With r²SCAN+D3(BJ), we obtain for CsScTe₂ (R3̄m) an electron band mass of 0.56 m_0.
With MACE-MPA-0 (machine-learned potential), we obtain for BaLa₂Co (R3m) an atomic volume of 37.1 Å³/atom.
With DFT (LDA), we obtain for SnMoO4 (I41md) a near-Fermi-level density of states (DOS, window half-width ≈ 0.4 eV) of 0.381 states/eV per atom, a spin polarisation of the electronic states near the Fermi level of 11.72 % and a largest single-site spin moment (m_max) of 1.426 μ_B.
Calculations on Mg₂Y₃Zn (P3̄m1) with DFT-HSE06 yield a calculated bandgap of 0.00 eV.
Calculations on TiVB₂ (Amm2) (1/1 superlattice) with DFT-PBEsol yield a formation energy of -0.88 eV/atom.
With mBEEF, we obtain for SrGa₃Al (I4mm) a near-Fermi-level density of states (DOS, window half-width ≈ 0.4 eV) of 0.233 states/eV per atom.
Calculations on CuRuAl₂ (P4/mmm) (1/1 superlattice) with PET-OMat-S (machine-learned potential) yield an isotropic shear modulus μ (Hill approximation) of 86.49 GPa, a VRH-averaged elastic modulus E of 218.5 GPa, a ν (Hill average) of 0.263, a polycrystalline longitudinal sound velocity of 6.309 km s⁻¹, a transverse wave speed cT in a polycrystalline solid of 3.576 km s⁻¹ and a Debye temperature derived from elastic moduli of 498.2 K.
Calculations on TiAu₂ (I4/mmm) with optPBE-vdW yield a net magnetic moment μ of 0.13 μB/atom.
With DFT-r2SCAN, we obtain for ZnGa₂S₄ (P4̄2m) a formation energy of -0.89 eV/atom.
Calculations on Ti2MgZnGa2 (P-3m1) (2 + 2 superlattice) with DFT-PBEsol yield an atomic volume of 15.7 Å³/atom.
With vdW-DF3-opt2, we obtain for LaCuHgAu (C2/m) (2/2 superlattice) a near-Fermi-level density of states (DOS, window half-width ≈ 0.4 eV) of 0.566 states/eV per atom.
Calculations on Sr₂MgH₆ (P3̄m1) with DFT (LDA) yield a formation energy of -0.60 eV/atom.
Calculations on ordered Mo₀.₅W₀.₅O₃ (P3) (2/2 superlattice) with DFT-HSE06 yield a formation energy of -1.93 eV/atom.
With PBEsol+DMFT, we obtain for Zr₂MnZn (P4/mmm) a largest screened d-shell local moment in the paramagnetic phase of 0.333 μ_B, a largest unscreened (instantaneous) d-shell local moment of 1.862 μ_B and a quasiparticle mass renormalization of 1.177.
With DFT-r2SCAN, we obtain for ordered Hf₂CTe₀.₅Se₀.₅ (R3m) (1/1 superlattice) a crystal density of 11.77 g/cm3, a mean nearest-neighbour distance of 2.441 angstrom, a lattice parameter a of 3.459 angstrom, a lattice constant c of 38.59 angstrom, an average distance d_avg from Se to the 6 nearest atoms of 2.775 angstrom and an average distance d_avg from Te to the 6 nearest atoms of 2.929 angstrom.
Calculations on LaLuO₃ (P2/m) (1/1 superlattice) with DFT-PBEsol yield an ε∞ (isotropic average) of 4.758 and a directionally averaged long-wavelength refractive index of 2.181.
Calculations on cubic CaGeO3 perovskite (Pm-3m) with DFT-PBEsol yield an atomic volume of 10.5 Å³/atom. In experiments on CaGeO3 (Pnma), the volume is 10.32 Å³/atom (diffraction).
With DFT-r2SCAN, we obtain for Ni₂GaSnAl (P2/c) (2/2 superlattice) an average distance d_avg from Ga to the 11 nearest atoms of 2.720 angstrom and an average distance d_avg from Sn to the 11 nearest atoms of 2.785 angstrom.
With DFT-HSE06, we obtain for ZnCd5SeSTe4 (P3m1) (2 + 2 superlattice) a calculated bandgap of 1.14 eV.
With PET-OMat-S (machine-learned potential), we obtain for Co₂Ni₂In₂BiSb (Pm) (1/1 superlattice) a formation energy of 0.02 eV/atom.
Calculations on NiPtGe4 (P21212) (2 + 2 superlattice) with DFT-r2SCAN yield an average distance d_avg from Ni to the 6 nearest atoms of 2.417 angstrom.
With DFT-HSE06, we obtain for CuAgP₂N₄ (P222₁) (2/2 superlattice) (remark: doubtful) a hole effective mass mh* harmonically averaged over directions of 2.675 m_0.
With DFT-r2SCAN, we obtain for V5Cr (Cmmm) a near-Fermi-level density of states (DOS, window half-width ≈ 0.4 eV) of 1.321 states/eV per atom.
Calculations on La₂Co₂NiPt (Pmna) (2/2 superlattice) with PET-OMat-S (machine-learned potential) yield an isotropic shear modulus μ (Hill approximation) of 27.29 GPa, a VRH-averaged elastic modulus E of 74.28 GPa, a ν (Hill average) of 0.361, a polycrystalline longitudinal sound velocity of 3.758 km s⁻¹, a transverse wave speed cT in a polycrystalline solid of 1.754 km s⁻¹ and a Debye temperature derived from elastic moduli of 215.7 K.
With DFT-PBEsol, we obtain for Ca₂LuGeN (P4/mmm) a C33 of 196.8 GPa, a C44 of 70.75 GPa, a highest Gamma-point phonon wavenumber of the calculated cell of 423.7 cm^-1, a ν (Hill average) of 0.171, a polycrystalline longitudinal sound velocity of 5.416 km s⁻¹ and a transverse wave speed cT in a polycrystalline solid of 3.414 km s⁻¹.
Calculations on Ba₂CPNIBr (Pm) (2/2 superlattice) with evGW0@r²SCAN yield an optical absorption threshold at 10 per micron of 4.817 eV, an optical reflectance for 589 nm light of 10.09 %, a refractive index n (λ = 589 nm) of 1.931, an extinction coefficient κ (λ = 589 nm) of 0.000, a refractive index n (λ = 193 nm) of 2.018 and an extinction coefficient κ (λ = 193 nm) of 0.581.
With DFT-PBEsol, we obtain for ordered GaAs₀.₂₅P₀.₂₅Sb₀.₅ (C2/m) (1/1 superlattice) a crystal density of 6.435 g/cm3, a mean nearest-neighbour distance of 2.653 angstrom, a lattice parameter a of 6.462 angstrom, a lattice constant b of 3.737 angstrom, a lattice constant c of 13.59 angstrom and a conventional-cell β of 98.92 °.
With LAK, we obtain for inverse Heusler Fe₂CoGa a net magnetic moment μ of 1.76 μB/atom. As measured, Fe2CoGa (L2_1, Fm-3m) has a saturation moment per atom of 1.27 μB.
Calculations on Sc3Cu2 (P-3m1) with PET-MAD-S 1.6 (machine-learned potential) yield an atomic volume of 19.5 Å³/atom.
With PET-OMat-S (machine-learned potential), we obtain for Ir₂Co₃ (I4/mmm) a B0 of 195 GPa.
Calculations on LaAg₂AlIn (I4mm) (1/1 superlattice) with DFT (LDA) yield a near-Fermi-level density of states (DOS, window half-width ≈ 0.4 eV) of 0.634 states/eV per atom.
Calculations on SrY₂Se₂S₂ (P2/m) (1/1 superlattice) with r²SCANh yield a calculated bandgap of 2.52 eV.